Computed values

With evGW0@PBEsol, we obtain for magnesium niobate in P-31m, No. 162 a calculated direct gap E_g,dir of 5.336 eV. Experiment gives MgNb2O6 (Pbcn) an optical gap of 4.2 eV (single crystal, 15 K, optical absorption edge).

With HSE06+D3(BJ), we obtain for copper(I) dicyanamide in Cmcm, No. 63 (shear strain of +2.4% between the [001] and [100] directions) a calculated direct gap E_g,dir of 3.605 eV and a median energy of optical transitions of 6.981 eV.

Calculations on Co3Ni4 in I4/mmm (+2.4% uniaxial strain along [001]) with PBEsol yield an average transverse strain of -0.782 %.

Calculations on BaFLiTe in P4/nmm, No. 129 with LMBJ yield a m_e* of 0.58 m₀.

With PBEsol, we obtain for nickel digermanide in Cmce, No. 64 (under biaxial strain of +1% in the (010) plane) a density of states within about 0.4 eV of the Fermi energy of 0.374 states/eV per atom and an average in-plane normal stress (+ tensile, − compressive) of 2.434 GPa.

With HSE06, we obtain for CdHfPd2 in Fm-3m a calculated bandgap of 0.00 eV.

Calculations on C6Si2TiV3 in P3m1, No. 156 with PBEsol (remark: doubtful: the average over energy may be far from the value at the Fermi level itself, and can even change the other way) yield a density of states within about 0.4 eV of the Fermi energy of 0.424 states/eV per atom.

Calculations on Al3Co4W in I4/mmm, No. 139 with r²SCAN+rVV10 yield a volume per atom of 11.9 Å³ per atom.

With PET-OMAD-S+D3(BJ) (machine-learned potential), we obtain for C18H14N2S4 in P2_1/c, No. 14 (under biaxial strain of +0.5% in the (100) plane) a volume per atom of 10.6 Å³ per atom. Experimentally, unstrained C18H14N2S4 (P21/c) has a volume of 11.28 Å³/atom (295 K, diffraction).

Calculations on Rh3Mg2In in P4/mmm with SevenNet-0 (machine-learned potential) yield a volume per atom of 15.8 Å³ per atom.

Calculations on CrIr6W in P4/mmm, No. 123 with MS2 (remark: doubtful: it includes the strain energy of another functional's geometry) yield a ΔE_f of -0.28 eV atom⁻¹.

With TASK, we obtain for ordered NiGe0.5Si0.5 in P4/nmm, No. 129 (remark: doubtful) a density of states within about 0.2 eV of the Fermi energy of 0.272 states/eV per atom.

With MACE-MPA-0 (machine-learned potential), we obtain for CrMnMo2 in Fm-3m, No. 225 a ΔE_f of 0.07 eV atom⁻¹.

With SCAN, we obtain for C3MoNbSi in P3m1, No. 156 a calculated bandgap of 0.00 eV.

Calculations on PtS6SnTi in R3, No. 146 ((0001) in-plane biaxial strain of +2%, no out-of-plane cell relaxation) with rev-vdW-DF2 yield a hole conductivity effective mass (directional harmonic mean) of 1.034 m₀, an energy difference ΔE with respect to the unstrained lattice of 6.932 meV atom⁻¹ and an average in-plane normal stress (+ tensile, − compressive) of 2.768 GPa.

Calculations on LaPSbY in R3m, No. 160 with PBEsol yield an incompressibility of 72 GPa.

Calculations on Hg2Se5Sn2Zn in I-4m2, No. 119 with PET-MAD-S 1.6 (machine-learned potential) (remark: without LO-TO splitting) yield an ω_max(Γ) of 178 cm-1.

Calculations on Ti3AlC2 in P63/mmc with HSE06 yield a calculated bandgap of 0.00 eV. In the lab, it shows a band gap of 0 eV (MAX phase, a metal, no gap).

With HSEsol, we obtain for GaNi4Pt4 in I4/mmm, No. 139 a volume per atom of 13.0 Å³ per atom.

With r²SCAN, we obtain for U2Ni3Al in P63/mmc (+1.6% uniaxial strain along [11-20]) a calculated bandgap of 0.00 eV.

Calculations on Fe13Ga3 in Amm2, No. 38 (pressure: 10 GPa) with LDA yield a magnetic moment per atom of 1.66 μB/atom.

With LDA, we obtain for holmium polonide in I4/mmm, No. 139 (under biaxial strain of +1% in the (001) plane) a magnetic moment per atom of 0.00 μB/atom.

Calculations on Mg4Sn3 in Immm (at 2 GPa) with PBEsol yield a density of states within about 0.2 eV of the Fermi energy of 0.394 states/eV per atom.

Calculations on C2H12Ga2N2 in P2_1/c, No. 14 (pressure: 2 GPa) with LDA (remark: doubtful) yield a hole conductivity effective mass (directional harmonic mean) of 1.718 m₀.